First-principles data

* MgNiIn3 [P21/m]: r²SCAN elastic constant C46 -3.6 GPa
* ZnCoO3 [#2]: r2SCAN+U VB1–VB2 splitting in the spin channel of the VBM 0.24 eV
* Mg6PtAu2 [#71]: r²SCAN formation energy per atom -0.5 eV atom⁻¹
* Pb5MgTi2Nb2O15 [#8]: r²SCAN magnesium electric field gradient (V_zz) 0.66 ×10²¹ V/m², asymmetry parameter of the electric field gradient at Mg 0.52, modulus of the magnesium nuclear quadrupole coupling e²Qq/h 3.17 MHz, highest-frequency Mg NQR line 0.909 MHz
* YbO [#225]: r²SCAN shear modulus 95.5 GPa, modulus of elasticity 231 GPa, Poisson's ratio 0.21, ρ 11.6 g/cm³, bulk modulus 132 GPa, universal anisotropy index A^U 0.20 [measured: bulk modulus 130 GPa (give or take 10, by x-ray diffraction under pressure)]
* CrO(SO4) [Pnma]: r2SCAN+U Cr 3d contribution to N(E_F) in states per eV per Cr atom 0.20, S 3p contribution to N(E_F) in states per eV per S atom 0.001, O 2p contribution to N(E_F) in states per eV per O atom 0.060
* Y7Pd3 [#186]: r²SCAN average Bader charge of Y 1.10 e, average Bader charge of Pd -2.57 e
* Ag8Zn4Bi [I4/mmm]: r²SCAN intensity reflection coefficient at 450 nm 69 %, intensity reflection coefficient at 550 nm 66 %, intensity reflection coefficient at 633 nm 65 %, intensity reflection coefficient at 650 nm 63 %
* Cs2TiF5 [#47]: r2SCAN+U electron effective mass m_n* (density of states) 18 m_e, N_c at 300 K 2e+21 cm^-3, energy separation to the next conduction band of the same spin 0.14 eV, DOS effective mass m*_DOS (holes) 29 m_e, 300 K effective density of valence-band states N_V 4e+21 cm^-3
* CuSnSbO6 [#102], 121Sb Mössbauer spectrum: r²SCAN Sb IS vs. InSb 8.15 mm/s, quadrupole coupling eQV_zz at the Sb site 2.36 mm/s, antimony electric field gradient (V_zz) -5.39 ×10²¹ V/m², asymmetry parameter of the electric field gradient at Sb 0.43
* Rb2NaRuF6 [#225]: r²SCAN average Bader charge of Rb 0.91 e, average Bader charge of Na 0.91 e, average Bader charge of Ru 1.77 e, average Bader charge of F -0.75 e
* TbNiAl [#189]: r²SCAN formation energy per atom -0.6 eV atom⁻¹